Computed values

## α-tin monoxide (P4/nmm)
r2SCAN+D3(BJ)-ATM results
average volume per atom: 17 Å³ per atom
lab value: volume = 17.48 Å³/atom (diffraction)